* ZrPtSn (F-43m): HSEsol calculated band-gap energy 1.29 eV
* tetragonal InGaAsP (P-4m2), under uniaxial strain of -1.5% in the [001] direction: HSE06 hybrid DFT avg. transverse strain ε_T 0.504 %
* orthorhombic BaSrMg (Imma): PET-MAD-S 1.6 (machine-learned potential) minimum optical phonon frequency ω_min at the Γ point (imaginary modes negative) 23.49 1/cm
* Hg2GeSnBi4 (I-4): PET-OMAD-S (machine-learned potential) average volume per atom 36.1 Å³ per atom
* rhombohedral SrIrCuZn (R3m): v2-sregTM calculated band-gap energy 0.00 eV
* tetragonal GaAl4N2As3 (I-4m2): LAK formation energy -0.56 eV per atom
* wurtzite InP (P63mc), -4.5% biaxial strain in the (10-10) plane: r2SCAN0 calculated minimum direct band gap 2.184 eV [lab value: InP (P63mc): band gap 1.42 eV (nanostructure, 300 K, photoluminescence)]
* hexagonal CsKPdGe2 (P-6m2), under biaxial strain of +2% in the (10-10) plane: GGA-PBEsol calculated minimum direct band gap 0.362 eV
* monoclinic Ba2Al3InSe4Te4 (Pm): WC (remark: doubtful: it includes the strain energy of another functional's geometry) mixing energy relative to BaAl2Se2Te2 and BaIn2Se2Te2 in the Cccm structure 4.657 meV per atom
* Cd3HgTe4 (R3m), +2.25% uniaxial strain along [1-100]: Stillinger-Weber (force field) average volume per atom 34.2 Å³ per atom
* trigonal TaPt2S3Se3 (P3m1), under uniaxial strain of -0.8% in the [1-100] direction: r2SCAN+D3(BJ) calculated band-gap energy 0.00 eV
* CaPd3B (P4mm), +3% shear strain between [001] and [110]: PET-OMat-S (machine-learned potential) minimum optical phonon frequency ω_min at the Γ point (imaginary modes negative) 104.1 1/cm